According to DFT-r2SCAN, orthorhombic Mn₅Ge (Cmmm) has a cell volume per atom of 13.9 Å³/atom.
At the r2SCAN+U level, SrCu3Sn4O12 (Im-3) (remark: without LO-TO splitting) shows a highest optical phonon frequency at Γ of 682 1/cm.
At the r2SCAN with the gap of HSE06, with independent particles level, rhombohedral Y₄Ti₃SnO₁₄ (R3̄m) shows a n_max at 450 nm of 2.22.
At the Boltzmann equation in the hybrid HSE06, with S's mass set to 127.6 level, PbFCl-type LaSF (temperature: 300, grain: 20, mass of: S, mass: 127.6) shows an average lattice thermal conductivity at 300 K from the Boltzmann transport equation (HSE06, mass of one element changed) of 4.25 W m-1 K-1, a κ_L along the highest-κ_L direction with one element's mass modified (BTE, HSE06, 300 K) of 4.57 W m-1 K-1, a lattice thermal conductivity along the least conductive direction at 300 K (BTE, HSE06, atomic mass of one element changed) of 3.62 W m-1 K-1, a phonon thermal conductivity anisotropy (highest/lowest direction) at 300 K from the Boltzmann equation in HSE06, with mass substitution on one element of 1.26, a directionally averaged lattice thermal conductivity of the isotopically pure crystal at 300 K from the Boltzmann transport equation using HSE06, with an altered atomic mass for one element of 4.28 W m-1 K-1 and a phonon ⟨Γ/ω⟩ at 300 K (HSE06, BTE, modified mass for one element) of 2.38 %.
At the DFT-r2SCAN level, rhombohedral Ca₄ZnO₅ (R3̄m) shows a computed minimum direct energy gap of 3.96 eV.
Experimentally, BaTiO3 (P4mm) has an electronic permittivity of 5.8 (square of refractive index). At the r2SCAN with independent particles and HSE06's gap level, orthorhombic BaTiO₃ shows an Abbe coefficient of 22.5, a spread in the absorption edge across light polarizations of 0.15 eV, an ion-clamped dielectric constant within the independent-particle approximation (IPA) of 4.88, a theoretical maximum solar cell efficiency for a film 500 nm thick of 0.0 % and an abs. coeff. (589 nm) of 0.00 per μm.
According to DFT-HSE06, tetragonal AgCu₂PSe₄ (I4̄2m) has an E_form of -0.26 eV per atom.
At the the Boltzmann equation for a metal (on r2SCAN's electron-phonon coupling, with PBEsol's spin-orbit correction) level, rhombohedral Sc₄NiPt₂ (R3̄m) shows an electron mean free path λ at 300 K (r2SCAN, with any SOC correction) of 8.7 nm, a phonon contribution to the electrical resistivity at 300 K of 24.79 uOhm cm, a r2SCAN resistivity of a square wire of width 8 nm at 300 K, including any spin-orbit correction of 46.8 uOhm cm, a Drude momentum relaxation time of electrons at 300 K in r2SCAN, with any spin-orbit coupling correction included of 20.3 fs, a r2SCAN electrical resistivity anisotropy ratio (max/min, including any SOC correction) of 1.22 and a ρ_ph(300 K) along the best-conducting direction (r2SCAN, SOC-corrected where applicable) of 23.31 uOhm cm.
At the DFT-HSE06 level, orthorhombic Mg(OH)F (Pnma) shows a computed minimum direct energy gap of 6.89 eV.
At the DFT-r2SCAN level, orthorhombic WRh₅ (Cmmm) shows a density ρ of 13.80 g/cc, an E_compound − E_competing phases of 0 meV per atom, a cohesive energy of 6.06 eV per atom and an electronic DOS g(E_F) of 0.71 per eV per atom.
According to DFT-r2SCAN, monoclinic ordered CuGaTe₁.₅S₀.₅ (C2) has a cell volume per atom of 24.9 Å³/atom.
At the vdW-DF-cx level, tetragonal Rh₅Cu (P4/mmm) shows a total magnetic moment per atom of 0.00 μB per atom.
At the DFT-HSE06 level, rhombohedral AlSiTe (R3̄m) shows a computed E_g of 1.54 eV.
At the r2SCAN+rVV10 level, a (0 1 0) slab of monoclinic Sr₂Ca₃Bi₄ (P2₁/c) shows an E_surf of 0.66 J/m2.
Experimentally, MgSiP2 (I-42d) has a band gap of 2.2 eV. At the G0W0@r2SCAN level, chalcopyrite MgSiP₂ (I4̄2d) (start: r²SCAN) shows a smallest direct quasiparticle gap from G0W0 on top of r2SCAN of 2.34 eV and an energy of the minimum direct gap above E_g in r²SCAN-based G₀W₀ of 0.00 eV.
At the Meep, on r2SCAN with the gap of G0W0@r2SCAN level, Mg3MoN4 (Pmn21) (gap: G0W0, wavelength: 193, period: 100, width: 30, height: 150) shows a 193 nm extinction ratio as a wire-grid polarizer of 32.9 dB and a wire-grid polarizer transmittance at 193 nm of 24 %.
At the DFT-r2SCAN level, a (1 2 0) slab of wurtzite-derived CdGeN₂ shows an E_surf of 1.63 J/m2.
According to a calculation of effective masses (r2SCAN on HSE06's structure, without spin-orbit coupling), GeS2 (I-42d) has an energy separation between the CBM and the opposite-spin conduction band edge of 0.00 eV, a CB to CB+1 separation ΔE at the CBM k-point of 0.13 eV, a smallest separation ΔE_min to the next band for near-edge hole states of 0.26 eV, a smallest principal effective mass of holes of 1.44 m₀, a largest principal effective mass of holes of 1.62 m₀ and an energy separation between the VBM and the opposite-spin valence band edge of 0.00 eV.
According to r2SCAN, an upper bound, Cu2CdSiS4 (Pmn21) has a stabilisation energy of the polar phase relative to the non-polar reference of 249.4 meV per atom and a polarization switching barrier of 249.4 meV per atom.
According to DFT-HSE06, monoclinic AgV₃O₈ (P2₁/m) has a computed minimum direct energy gap of 2.11 eV.
At the r2SCAN+rVV10 level, hexagonal Nd₂RuAl₃ (P6₃/mmc) shows an intermediate principal plasma energy normalized to the largest of 1, a solar absorption efficiency of a flat surface of 44 %, a daylight transmittance at a film thickness of 10 nm of 22 %, a localised surface plasmon Q factor (−ε_1/ε_2) for 633 nm light of 0.00, a spectral reflectance at 633 nm of 54 % and a ΔR between polarizations at 633 nm of 3 points.
At the a learned potential, harmonic, on a structure that the potential relaxed and DFT didn't level, CsSb2S4 (P-1) shows a lowest zone-center optical phonon frequency (MLIP, imaginary shown as negative) of 45 1/cm, a MLIP highest zone-center phonon frequency without the non-analytical correction of 482 1/cm, a lowest cell-doubling zone-boundary phonon frequency (MLIP, imaginary modes shown as negative) of 23 1/cm, an imaginary soft-mode frequency from an ML potential (most negative value, 0 if none) of 0 1/cm, a phonon ω_max (MLIP) of 483 1/cm and a ⟨ω_ph⟩ (ML potential) of 167 1/cm.
According to DFT-r2SCAN, rhombohedral Zn₃Al₂S₆ (R3) (temperature: 300, grain: 1) has a highest principal lattice thermal conductivity (LTC) at 300 K from an r2SCAN phonon BTE calculation of 11.52 W m-1 K-1, a lattice contribution to the thermal conductivity at 300 K (directional average, single isotope per element, r2SCAN + BTE) of 11.47 W m-1 K-1, a four-phonon scattering fraction for heat-carrying modes at 300 K from the Boltzmann transport equation with r2SCAN of 8.7 %, a phonon MFP at 50% of cumulative κ_L at 300 K from the Boltzmann transport equation with r2SCAN of 234.4 nm, an aa component of the lattice thermal conductivity tensor at 300 K (BTE with r2SCAN force constants) of 11.52 W m-1 K-1 and a b-axis κ_l at T = 300 K obtained by solving the BTE with the r²SCAN functional of 11.52 W m-1 K-1.
According to DFT-r2SCAN, a (2 1 1) slab of tetragonal Zr₂Co₂Pb (P4/mbm) has an E_surf of 1.69 J/m2.
According to DFT-r2SCAN, orthorhombic Zr₄SiC₂ (Cmcm) has an E_form of -0.89 eV per atom.
According to vdW-DF-cx, PbSb2Te4 (R-3m) has a density ρ of 7.04 g/cc and an E_compound − E_competing phases of 6 meV per atom.
Measurements on K2Zn6O7 (P42nm) find a volume of 13.20 Å³/atom (diffraction). At the DFT-r2SCAN level, K2Zn6O7 (P42/mnm) shows a cell volume per atom of 13.0 Å³/atom.
At the DFT-r2SCAN level, tetragonal Ag₂BeSiS₄ (I4̄) shows a total magnetic moment per atom of 0.00 μB per atom.
According to DFT-r2SCAN, a (0 0 1) slab of tetragonal AgCuCdSiSe₄ (I4̄) (remark: may be polar) has an E_surf of 0.96 J/m2.
At the r2SCAN, with independent particles level, monoclinic Mn₄FeGa (C2/m) shows an extinction coefficient k of the film at 248 nm of 2.33 and a real part of the film's complex refractive index at 248 nm of 1.82.
At the r2SCAN+rVV10 level, tetragonal ordered Ga₀.₇₅Al₀.₂₅P (I4̄2m) shows an E_form of -0.56 eV per atom.
According to DFT-HSE06, tetragonal ordered Cd₀.₂Zn₀.₈O (I4̄m2) has a computed E_g of 1.89 eV.